(NH4)2SrFe(CN)6 (P21/c): theory against experiment

### Volume
| source | value | notes |
|---|---|---|
| r²SCAN+rVV10 | 12.29 Å³/atom | calculated |
| experiment | 12.61 Å³/atom | 300 K, diffraction |